DFT results

Task: estimate the r²SCAN result for Ag16Cu8IrP7Se32 (P1).
Answer: bulk modulus 40 GPa

Task: estimate the LDA result for Nb3Te4 (P63/m).
Answer: bulk modulus 73 GPa
In experiments on Nb3Te4 (P63/m), the bulk modulus is 70 GPa (synchrotron powder X-ray diffraction in a diamond anvil cell).

Q: What does r²SCAN give for Ta3Tc (P4/mmm)?
A: The bulk modulus is 234 GPa.

Task: estimate the r²SCAN+rVV10 result for orthorhombic Cd2GeO4 (Pnma, orthorhombic).
Answer: bulk modulus 30 GPa

Task: estimate the r²SCAN result for Ti5InAl4 (P4/mmm).
Answer: bulk modulus 118 GPa

Task: estimate the r²SCAN result for hexagonal CaNi2Zn3 (P6/mmm, hexagonal).
Answer: bulk modulus 98 GPa

Q: What does r²SCAN+U give for orthorhombic Ca3Ni2O7 (Cmc2_1, orthorhombic)?
A: The bulk modulus is 127 GPa.

Q: What does r²SCAN+rVV10 give for Nd3S2Br5 (Pnma)?
A: The bulk modulus is 51 GPa.

Q: What does r²SCAN+rVV10 give for Sr3In3Al (C2/m)?
A: The bulk modulus is 36 GPa.

Task: estimate the r²SCAN result for trigonal Sr5Nb4O15 (P-3c1, trigonal).
Answer: bulk modulus 132 GPa

Q: What does PBEsol give for L21 YPd2In?
A: The bulk modulus is 119 GPa.

Q: What does r²SCAN+rVV10 give for Dy2PtSn (P21/m)?
A: The bulk modulus is 87 GPa.

Task: estimate the r²SCAN+rVV10 result for monoclinic Y2FeCrO6 (P2_1/c, monoclinic).
Answer: bulk modulus 205 GPa

Q: What does r²SCAN give for orthorhombic Ta24W7Co (Fmmm, orthorhombic)?
A: The bulk modulus is 221 GPa.

Task: estimate the r²SCAN result for tetragonal Ni13Zn3 (I4/mmm, tetragonal).
Answer: bulk modulus 197 GPa

Q: What does r²SCAN+rVV10 give for monoclinic AgSi2P3 (Cc, monoclinic)?
A: The bulk modulus is 96 GPa.